First-principles data

Crystal; Symmetry; System; Functional; Remark; Volume [Å³/atom]; experiment
hexagonal NaYO2 (sodium yttrium oxide); P63/mmc; +2% strain applied along the [11-20] axis; r²SCAN+SOC; -; 14; unstrained NaYO2 (C2/c): volume 13.62 Å³/atom (diffraction)
tetragonal Mg4Mn4Si3Ge; I4mm; -; DFT (r2SCAN); not the ground state; 16; -
trigonal Rb2LiIrBr6; P-3m1; +1.2% equibiaxial strain in (11-20); rev-vdW-DF2; -; 30; -
monoclinic gallium sesquiselenide; -; +0.8% equibiaxial strain in (001); hybrid DFT (HSE06); -; 26; unstrained Ga2Se3 (Cc): volume 24.56 Å³/atom (diffraction)
orthorhombic HfRhNiCu; Pmmm; -0.8% equibiaxial strain in (001); WC; -; 13; -
orthorhombic ZrMo3N2; Amm2; -; mBEEF; -; 13; -
K2RbYI6; R3; -; DFT-PBEsol; -; 48; -
cubic LaCu4In; F-43m; -; r²SCAN+D3(BJ); -; 16; -
HgSc4As4S; R3m; -; r²SCAN+D3(BJ); -; 27; -
Ru2AlGa; P4/mmm; -; DFT-PBEsol; -; 13; -
tetragonal SrRu2SiP; I4mm; -; PET-OMat-S (machine-learned potential); -; 18; -
rhombohedral SrPb3S4; R-3m; -; PET-OMAD-S (machine-learned potential); -; 26; -
tetragonal Mg2Y3Hf; P4/mmm; -; DFT-PBEsol; -; 26; -
cubic Ta3W5; Im-3m; -; optB88-vdW; -; 17; -
tetragonal rutile vanadium(IV) oxide; -; P = 5 GPa; HSE12s; -; 9; VO2 (P42/mnm) at ambient pressure: volume 9.77 Å³/atom (diffraction)
orthorhombic ZrRhNiCu; Pmmm; -; DFT-PBEsol; -; 14; -